First-principles data

Calculations on NdIr3B2 in P6/mmm with r2SCAN (remark: 4f levels left out) yield a calculated band gap of 0.0 eV.
Calculations on Bi4SiSe7 in P-3m1 with r²SCAN+rVV10 yield a bulk modulus B0 of 36 GPa.
With r²SCAN+rVV10, we obtain for Rb2AgNbS4 in Fddd an average volume per atom of 29 Å³ per atom. Measurements on it find a volume of 29.60 Å³/atom (diffraction).
With r²SCANh, we obtain for CaGaP in Pnma a magnetization M of 0.0 Bohr magnetons per atom.
With G0W0 from r²SCAN, we obtain for Ba2SrTeO6 in R-3 a calculated G₀W₀ gap of 6.04 eV.
With G0W0 from r²SCAN, we obtain for ScInN2 in Pmc2_1 a calculated G₀W₀ gap of 2.78 eV.
With r²SCAN+rVV10, we obtain for Tb2In3Pb3 in Pmmm an elongation of the equilibrium crystal habit of 1.01, an equilibrium crystal shape (ECS) flatness of 1.01, a weighted surface energy of the Wulff shape of 0.72 J/m², an E_form (5 nm NP) of -0.322 eV/atom and a Wulff crystal sphericity of 0.91.
Calculations on Ba3H5I in P-6m2 with r²SCAN+rVV10 yield a calculated density of 4.77 g/cm^3, an energy above the lowest-energy combination of other phases of 8 meV atom⁻¹ and an E_coh of 3.13 eV/atom.
Calculations on a (010)-oriented surface of Li3FeN2 in Ibam with r2SCAN (remark: may be polar) yield an E_surf of 1.4 J/m².
With r²SCAN+rVV10, we obtain for AgGa in Pmmn a calculated density of 8.85 g/cm^3, an energy above the lowest-energy combination of other phases of 31 meV atom⁻¹, an E_coh of 3.09 eV/atom and a D(EF) of 0.25 per eV per atom.
Calculations on the (001) surface of Mn4Pt10ZnGe in P2/m with r2SCAN yield an E_surf of 1.7 J/m².
Calculations on MnRhBi2Sb in Cmmm with r²SCAN+rVV10 yield a max. atomic moment of 4.18 μB, a μ_0M_s of 0.00 T, an unsigned degree of spin polarisation at EF of 0.00 % and an E(lowest non-FM order) − E(FM) of -13 meV per magnetic atom.
Calculations on the hydrogen interstitial in PrPdHg in P-62m with r2SCAN (remark: 4f moments left out) yield a H–host binding energy for a single guest atom of 0.32 eV, an effective volume of one added hydrogen atom of 3.6 Å3 and a net spin moment change of the simulation cell after inserting one hydrogen atom of 0.00 μB.
Calculations on Sb2O3 in Fd-3m with HSE06 yield a calculated direct band gap of 4.65 eV, a calculated Eg^SOC of 4.44 eV, a calculated density of 5.09 g/cm^3 and an energy above the lowest-energy combination of other phases of -77 meV atom⁻¹. Measurements on it find a band gap of 4.2 eV (senarmontite) and a density of 5.5 g/cm³ (senarmontite, specific gravity of mineral). Measurements on Sb2O3 (Pccn) find an optical gap of 3.32 eV (taking the transition as direct, at an unstated temperature, by diffuse reflectance, on a powder).
Calculations on AuTa11N12 in R32 with r2SCAN yield a shear modulus μ of 205 GPa and an E of 510 GPa.
Calculations on Mg2Nb2VO8 in C2/c with r2SCAN yield a magnetization M of 0.0 Bohr magnetons per atom.
Calculations on a (100)-oriented surface of orthorhombic SrPbO3 in Pnma with band alignment in G0W0 (on r²SCAN's bands) (remark: about 1.3 eV less on a face of like energy) yield a G₀W₀ ionisation potential (IP) of 7.43 eV and an electron affinity χ of the lowest-energy surface from G_0W_0 of 5.80 eV.
With r2SCAN, we obtain for Ni8Si in I4/mmm an average volume per atom of 10 Å³ per atom.
Calculations on InAl3As4 in P-43m with G0W0 with the Wannier-Mott model (from r²SCAN) (remark: with the binding by the Wannier-Mott model) yield a calculated G0W0+BSE optical gap of 2.43 eV and a lowest direct excitonic transition energy from G₀W₀ and the Bethe–Salpeter equation of 2.43 eV.
With r²SCAN+rVV10, we obtain for a (0001)-oriented surface of hcp Mg in P6_3/mmc a work function of 3.9 eV. Experimentally, the (0001) surface of Mg (P63/mmc) has a work function of 3.84 eV (hcp, (0001) face).
With r2SCAN, we obtain for Hg4CdSe5 in I-4m2 a bulk modulus B0 of 50 GPa.
Calculations on Ca3Ni8In4 in P63mc with PBEsol yield a calculated density of 6.91 g/cm^3, an energy above the lowest-energy combination of other phases of 2 meV atom⁻¹ and a D(EF) of 0.68 per eV per atom.
Calculations on Sc3Se4 in C2/m with r2SCAN yield a mean linear thermal expansion coefficient at 300 K within the full quasi-harmonic approximation (r2SCAN) of 13.7 ×10⁻⁶ K⁻¹ and a proportion of the positive part of the thermal expansion coefficient α at 300 K cancelled by phonons with Grüneisen parameter γ < 0, from the r2SCAN functional of 0.00 %.
With GW (G0W0 from r²SCAN), we obtain for Ruddlesden–Popper Ba3Sn2O7 (start: r²SCAN) a calculated band gap of 4.1 eV.
Calculations on a (110)-oriented surface of ZrCu4Ag in F-43m with r2SCAN yield a work function of 4.5 eV.
With the study of a defect (r²SCAN+rVV10, against HSE06's band edges), we obtain for interstitial N in cinnabar (HgS) in P3221 a defect formation energy (DFE) with EF at the center of the band gap, under defect-favoring growth conditions of 3.82 eV and a formation energy of the interstitial with the Fermi level at midgap, referenced to the pure element of 2.79 eV.
With r2SCAN, we obtain for MgGa2SnAs4 in I-42m a calculated density of 4.81 g/cm^3, an energy above the lowest-energy combination of other phases of 23 meV atom⁻¹ and an E_coh of 3.18 eV/atom.
With r²SCAN+U, we obtain for a (100)-oriented surface of zircon-type GdVO4 a ΔE_ads(H2O) at a metal/metalloid cation site of -0.83 eV, a ΔE_ads(NH3) at a metal/metalloid cation site of -0.93 eV and an adsorption energy difference (H2O minus NH3) at a metal or metalloid cation site of 0.10 eV.
With r2SCAN, we obtain for Ba2CdP2 in Cmc2_1 an average volume per atom of 31 Å³ per atom.
With rev-vdW-DF2, we obtain for SnSe2 in P2_1/c a formation energy from the elements of -0.3 eV/atom. In experiments on SnSe2 (P-3m1), the formation enthalpy is -121.34 kJ/mol.
With r2SCAN, we obtain for Ti5Rh in P4/mmm a bulk modulus B0 of 130 GPa.
With r²SCANh, we obtain for Zn4ZrTi5O16 in Cm a calculated band gap of 3.7 eV.